With r2SCAN, we obtain for monoclinic Au3Ni4In2 (space group C2/m, #12) an a-axis length of 8.026 angstrom, a unit cell dimension b of 4.103 angstrom, a unit-cell parameter c of 8.194 angstrom, a mass per unit volume of 13.14 g/cm^3, a mean nearest-neighbour distance of 2.640 angstrom and a β (conventional cell) of 98.75 °.
Calculations on triclinic C20Br14N4 (space group P-1, #2) (pressure: 3 GPa) with HSE06+D3 yield a computed direct band gap of 1.938 eV.
Calculations on orthorhombic MgAgZn2Te4 (space group Ama2, #40) with PBEsol yield a bulk modulus K of 46 GPa.
Calculations on orthorhombic C7H9N (space group Fdd2, #43) (pressure: 1.5 GPa) with DD-r2SCANH yield a computed direct band gap of 6.932 eV.
With PBEsol, we obtain for orthorhombic Sr2PbSb2 (space group Cmc21, #36) a mass per unit volume of 6.070 g/cm^3, a mean nearest-neighbour distance of 3.131 angstrom, an a-axis length of 4.686 angstrom, a unit cell dimension b of 20.66 angstrom, a unit-cell parameter c of 7.075 angstrom and a ⟨d⟩ from the Pb site to its 4 NNs of 3.110 angstrom.
In the lab, BaWO4 (I41/a) shows a bulk modulus of 57 GPa (scheelite, powder x-ray diffraction under pressure). With r2SCAN, we obtain for scheelite-type BaWO4 (space group I41/a, #88) (C2/c before relaxation) (remark: doubtful: a label or description may not fit the structure that was computed) a bulk modulus K of 64 GPa.
Calculations on tetragonal Ti2InGe (space group P4/mmm, #123) with vdW-DF-C09 (remark: doubtful: it includes the strain energy of another functional's geometry) yield an E_form of -0.35 eV per atom.
With MACE-MPA-0 (machine-learned potential), we obtain for monoclinic CaTiP2O8 (space group C2/m, #12) an atomic volume of 12.8 Å³/atom.
Calculations on trigonal TiW2O8 (space group P-3m1, #164) with HSE06+D3 yield an electron band mass of 0.83 m₀.
With SevenNet-0 (machine-learned potential), we obtain for Zn3Hg2SeTe4 (space group R3m) a bulk modulus K of 40 GPa.
With MVS, we obtain for La3CoAlS7 (space group P63) (spins ferromagnetic) a maximum local spin moment of 2.513 μB.
With r2SCAN, we obtain for orthorhombic Sc2HfNiCu2Al3 (space group Amm2, #38) (biaxial ε_∥ = +1.2%, (001) plane) an a-axis length of 3.703 angstrom, a unit cell dimension b of 11.89 angstrom, a unit-cell parameter c of 6.684 angstrom, a mass per unit volume of 6.040 g/cm^3, a mean nearest-neighbour distance of 2.584 angstrom and a minimum first-shell distance around Ni of 2.470 angstrom.
With PBEsol, we obtain for monoclinic Al2Hf2O7 (space group C2/m, #12) an electron band mass of 0.51 m₀.
With r2SCAN+D3(BJ), we obtain for rhombohedral InGa3S4 (space group R3m, #160) (pressure: 4 GPa) an orientationally averaged effective hole mass (harmonic average) of 0.372 m₀.
Calculations on Cd2TaN3 (space group C2/m) (+1.6% uniaxial strain along [100]) with PBEsol (remark: doubtful) yield an electron band mass of 0.68 m₀.
Experiment gives unstrained SeO2 (P42/mbc) a volume of 14.58 Å³/atom (139 K, diffraction). With HSE06+D3, we obtain for orthorhombic SeO2 (space group Pmc21, #26) (biaxial ε_∥ = -1.5%, (100) plane) an atomic volume of 14.4 Å³/atom.
With PBEsol, we obtain for monoclinic OsAg2CuO4 (space group P2/m, #10) an atomic volume of 12.5 Å³/atom.
With PBEsol, we obtain for cubic VO2 (space group Fm-3m, #225) a net spin moment of 0.33 Bohr magnetons per atom.
With MACE-MPA-0+D3(BJ) (machine-learned potential), we obtain for Na2MnSiSe4 (space group P-4) (+1% biaxial strain in the (100) plane) (remark: doubtful: the cells may differ in a second way, such as a distortion that only some of them made, so their differences needn't come from the stated change) a strain energy of -6.228 meV atom⁻¹ and a ⟨σ_∥⟩ (tension positive) of 0.835 GPa.
With r2SCAN, we obtain for tetragonal MgMnCoPt (space group P-42m, #111) (biaxial ε_∥ = +1%, (100) plane) a net spin moment of 1.31 Bohr magnetons per atom.
Calculations on triclinic BaSrH2Br4 (space group P1, #1) (P1 ordering, 67% unlike pairs) with PET-OMat-S (machine-learned potential) yield an E_form of -1.74 eV per atom.
Calculations on tetragonal MgCo2Sn (space group P4/mmm, #123) with LDA yield an atomic volume of 13.2 Å³/atom.
With PET-OMat-S (machine-learned potential), we obtain for triclinic Fe10CoPd (space group P-1, #2) a frequency of the lowest Γ-point optical mode (negative values denote imaginary frequencies) of 134.6 cm⁻¹.
Calculations on orthorhombic Y3GaO6 (space group Cmc21, #36) (pressure: 10 GPa) with r2SCAN (remark: doubtful) yield an orientationally averaged effective hole mass (harmonic average) of 1.849 m₀.
Calculations on tetragonal Ta7Ni (space group I4/mmm, #139) (pressure: 4.5 GPa) with MS-PBEl yield an atomic volume of 16.5 Å³/atom.
Calculations on orthorhombic Ni2Co5Cu (space group Cmmm, #65) (at the lattice parameters of Pt2Co5Cu) with LDA yield an electronic density of states near the Fermi level (within about 0.2 eV) of 1.234 states/eV per atom, a near-E_F spin polarization of -72.32 %, a maximum local spin moment of 1.712 μB, a MAE per atom (> 0 for easy axis) of 0.037 meV atom⁻¹, a MAE per unit volume (positive for easy-axis anisotropy) of 0.518 MJ/m³ and a M_orb for the most magnetic atomic species of 0.097 μB.
With r2SCAN+D3(BJ), we obtain for orthorhombic Zn2Cd2SSe2Te (space group Amm2, #38) an orientationally averaged effective hole mass (harmonic average) of 0.247 m₀.
With LAK, we obtain for orthorhombic RuNiCu5Al (space group Pmm2, #25) (pressure: 8 GPa) a computed band-gap energy of 0.00 eV.
Calculations on trigonal InGa3P4 (space group P3m1, #156) with PET-MAD-S 1.6 (machine-learned potential) yield an E_form of -0.45 eV per atom.
With PET-OMat-S (machine-learned potential), we obtain for trigonal Sr3Ag2Zn2P4 (space group P-3m1, #164) (biaxial ε_∥ = -2.4%, (10-10) plane) a strain energy of 9.482 meV atom⁻¹ and a ⟨σ_∥⟩ (tension positive) of -2.877 GPa.
With r2SCAN, we obtain for TlIF6 (space group R-3m) (on the lattice of CsIF6) a mean nearest-neighbour distance of 2.156 angstrom and a ⟨d⟩ from the Tl site to its 12 NNs of 3.288 angstrom.
Calculations on tetragonal FeTi2Ga2 (space group P4/mbm, #127) (biaxial ε_∥ = +1.5%, (001) plane) with r2SCAN (remark: doubtful) yield a strain energy of 3.431 meV atom⁻¹ and a ⟨σ_∥⟩ (tension positive) of 2.471 GPa.